cubic AgCd [Pm-3m] was studied in WC, where its volume equals 18.1 Å³ per atom. When it is measured, the volume is 18.46 Å³/atom (diffraction).
CaBe2P2 [P-3m1] was studied in HSE, where its theoretical smallest valence-to-conduction band gap at the same k-point equals 2.211 eV.
cubic Na2Te [Fm-3m] was studied in r²SCAN (remark: without LO-TO splitting), where its highest optical phonon frequency at Γ equals 156 cm⁻¹.
trigonal ordered AlP0.5Sb0.5 [P3m1] (under 1 GPa pressure) was studied in r2SCAN+D4, where its theoretical smallest valence-to-conduction band gap at the same k-point equals 0.766 eV.
Within r²SCAN, tetragonal TiTaRuAl [P4mm] is found to have a ΔHf of -0.36 eV per atom.
2H-ZnS (-2% (11-20) biaxial strain) was studied in Stillinger-Weber (force field), where its volume equals 19.4 Å³ per atom. In experiments on unstrained ZnS (P63mc), the volume is 19.81 Å³/atom (diffraction).
Within r²SCAN, cristobalite-type BPO4 ((100)-plane biaxial strain: +3%, cell clamped out of plane) (remark: doubtful) is found to have a shortest P–X distance (X in the first shell) of 1.529 Å and a distance from P to its farthest first-shell neighbor of 1.532 Å.
Within GGA-PBEsol, B2 MgPd is found to have a volumetric mass density of 7.001 g/cm^3, an average nearest-neighbor distance ⟨dNN⟩ of 2.721 Å, an a-axis length of 3.142 Å and an average Mg-site bond length (8 nearest neighbors) of 2.721 Å. Experimentally, it has a = 3.17 Å (B2).
Within r²SCAN, D022 TaAl3 (under 3 GPa pressure) (remark: doubtful) is found to have an electron-phonon resistivity at 300 K of 21.1 μΩ cm. In the lab, TaAl3 (I4/mmm) at ambient pressure shows a resistivity of 141.9 μΩ cm.
Within r²SCAN, cubic Hg2S [Pn-3m] is found to have a volume of 37.1 Å³ per atom.
Within LDA, γ-MgAgSb is found to have a compression modulus of 73 GPa.
tetragonal NbWC [P4/nmm] was studied in GGA-PBEsol, where its volume equals 12.9 Å³ per atom.